Ag₄Se₅Te (I4/m, #87) by r2SCAN meta-GGA -> lowest zone-centre optic mode frequency (negative when imaginary) 55.87 1/cm
CuP₂Sn (I4̄2d, #122) by HSE06 hybrid DFT -> lowest zone-centre optic mode frequency (negative when imaginary) 89.06 1/cm
Zn2SeTe (I-42d) by PET-OMat-S+D3(BJ) (machine-learned potential) -> lowest zone-centre optic mode frequency (negative when imaginary) 54.53 1/cm, direction-averaged lattice contribution to the thermal conductivity at 300 K 10.02 W m-1 K-1, in-plane (⊥ c) lattice thermal conductivity at 300 K 10.18 W m-1 K-1, c-axis lattice thermal conductivity at 300 K 9.678 W m-1 K-1, κl,avg (300 K, no isotope scattering) 10.37 W m-1 K-1
As₂O₃ (Fdd2, #43) by DFT (PBEsol) -> lowest zone-centre optic mode frequency (negative when imaginary) 39.72 1/cm, average high-frequency dielectric constant 3.442, directionally averaged long-wavelength refractive index 1.855; vs measured: As2O3 (claudetite): refractive index 1.92 (biaxial crystal)
O₂TeY₂ (I4/mmm, #139), (110) biaxial strain, ε = -1.6% by DFT (PBEsol) -> lowest zone-centre optic mode frequency (negative when imaginary) 73.58 1/cm, direction-averaged lattice contribution to the thermal conductivity at 300 K 6.837 W m-1 K-1, in-plane (⊥ c) lattice thermal conductivity at 300 K 8.567 W m-1 K-1, κl,avg (300 K, no isotope scattering) 6.920 W m-1 K-1
Ba₅Se₄Te (Immm, #71) by DFT (PBEsol) -> lowest zone-centre optic mode frequency (negative when imaginary) 44.38 1/cm, average high-frequency dielectric constant 5.679, directionally averaged long-wavelength refractive index 2.383
PbSeSnTe (R3m, #160) by DFT (PBEsol) -> lowest zone-centre optic mode frequency (negative when imaginary) 40.04 1/cm, direction-averaged lattice contribution to the thermal conductivity at 300 K 1.274 W m-1 K-1, in-plane (⊥ c) lattice thermal conductivity at 300 K 1.272 W m-1 K-1, c-axis lattice thermal conductivity at 300 K 1.278 W m-1 K-1, κl,avg (300 K, no isotope scattering) 1.278 W m-1 K-1; vs measured: PbSeSnTe (alloy, Fm-3m): thermal conductivity 0.55 W/(m K) (295 K, less the electrons' part, laser flash)
GaNbZn₂ (P4/mmm, #123) by HSE06 hybrid DFT -> lowest zone-centre optic mode frequency (negative when imaginary) 156.8 1/cm
CaGa₃Mg (I4̄m2, #119) by DFT (PBEsol) -> lowest zone-centre optic mode frequency (negative when imaginary) 88.90 1/cm, basal-plane resistivity due to electron-phonon scattering at 300 K 13.03 μΩ-cm, phonon-limited resistivity along the c axis at 300 K 23.82 μΩ-cm, total EPC strength λ 0.299, electron mean free path at 300 K 13.35 nm
Ag₂CaSe₄Sn (I4̄2m, #121) by SevenNet-l3i5 (machine-learned potential) -> lowest zone-centre optic mode frequency (negative when imaginary) 25.13 1/cm
SrCu2SiS3Se (P1), +1.6% biaxial strain in the (001) plane, other dimensions held by DFT (PBEsol) -> lowest zone-centre optic mode frequency (negative when imaginary) 36.61 1/cm, average high-frequency dielectric constant 6.939, directionally averaged long-wavelength refractive index 2.634
Cu₄MnSe₄ (I4̄2m, #121), under an applied pressure of 16 GPa by DFT (PBEsol) -> lowest zone-centre optic mode frequency (negative when imaginary) 35.24 1/cm
CdSe₂Sn (P4/mmm, #123), keeping the CdPbSe₂ lattice by SevenNet-0 (machine-learned potential) -> lowest zone-centre optic mode frequency (negative when imaginary) -61.86 1/cm
CV₂ (P3̄m1, #164), under uniaxial strain of +3% in the [0001] direction by DFT (PBEsol) -> lowest zone-centre optic mode frequency (negative when imaginary) 224.3 1/cm
AlSiP (P3m1), -4.5% biaxial strain in the (0001) plane by DFT (PBEsol) -> lowest zone-centre optic mode frequency (negative when imaginary) 82.37 1/cm, direction-averaged lattice contribution to the thermal conductivity at 300 K 59.70 W m-1 K-1, in-plane (⊥ c) lattice thermal conductivity at 300 K 60.50 W m-1 K-1, c-axis lattice thermal conductivity at 300 K 58.11 W m-1 K-1, κl,avg (300 K, no isotope scattering) 60.28 W m-1 K-1
zinc blende GeSi (F4̄3m, #216), under uniaxial strain of +1.5% in the [110] direction by DFT (PBEsol) -> lowest zone-centre optic mode frequency (negative when imaginary) 400.5 1/cm